Calculated properties

Compound & Space group & System & Theory & Remark & Result & observed \\
\hline
orthorhombic In2Ga2P3Bi & Cmm2 & - & PET-OMAD-S (machine-learned potential) & - & E_f -0.12 eV per atom & - \\
tetragonal YRh2B2C & I4/mmm & - & PBEsol & - & ρλ along the c-axis 13.85 10⁻¹⁶ Ω m² & - \\
tetragonal CoRu2Cu & P4/mmm & - & v2-sregTM & - & magnetic moment 0.27 μ_B/atom & - \\
monoclinic SrPb5Te6 & C2/m & P = 4.5 GPa & r²SCAN+rVV10 & - & calculated min. direct gap 1.212 eV & - \\
tetragonal RbNaLi2Te2 & P4mm & - & PET-OMat-S (machine-learned potential) & - & G_Hill 8.79 GPa; Hill-averaged Young's modulus 20.22 GPa; elastic constant C11 34.23 GPa; elastic constant C12 -0.52 GPa; elastic constant C13 2.22 GPa; elastic constant C33 15.15 GPa & - \\
orthorhombic AuSn2 & Pnnm & - & r2SCAN & - & E_f -0.10 eV per atom & AuSn2 (Pbca): formation enthalpy = -42.5 kJ/mol (by solution calorimetry) \\
rhombohedral InGaAl2N4 & R3m & - & r2SCAN & - & calculated band gap Eg 1.43 eV & - \\
CaLa2Ga3 & P4/mmm & +1.2% uniaxial strain along [001] & PBEsol & without LO-TO splitting & highest optical phonon frequency at Γ 177 cm^-1 & - \\
monoclinic SrCaZnTeO6 & Cm & - & MACE-MPA-0+D3(BJ) (machine-learned potential) & - & E_f -2.26 eV per atom & - \\
rhombohedral CdPb3S3Se & R3m & using the MgPb3S3Se cell parameters & HSE06 & - & calculated min. direct gap 1.090 eV & - \\
tetragonal LiBeSb & P4/nmm & - & PET-MAD-S 1.6 (machine-learned potential) & - & volume 16.8 Å³ per atom & LiBeSb (P63mc): volume = 16.78 Å³/atom (diffraction) \\
triclinic PtS2Cl6 & P-1 & P = 6 GPa & rVV10 & without LO-TO splitting & highest optical phonon frequency at Γ 459 cm^-1 & - \\
rhombohedral Al4P3Sb & R3m & -1.2% strain applied along the [0001] axis & r2SCAN & without LO-TO splitting & highest optical phonon frequency at Γ 465 cm^-1 & - \\
rhombohedral Bi & R-3m & (11-20) biaxial strain, ε = -1.6% & r2SCAN & - & unit cell dimension a 4.493 angstrom; unit cell dimension c 12.17 angstrom; density ρ 9.659 g/cc; mean NN distance 3.062 angstrom; shortest Bi nearest-neighbour distance 3.062 angstrom; longest center-to-vertex distance in the Bi coordination polyhedron 3.604 angstrom & unstrained Bi (rhombohedral, R-3m): density = 9.8 g/cm³ (298 K); unstrained Bi (trigonal, R-3m): a = 4.546, c = 11.862 Å \\
monoclinic Li2GaAlSe2S2 & C2 & - & r2SCAN & - & calculated band gap Eg 2.61 eV & - \\
cubic Au7Cu & Fm-3m & - & LDA (VWN) & - & electronic density of states near the Fermi level (within about 0.2 eV) 0.319 states/eV per atom & - \\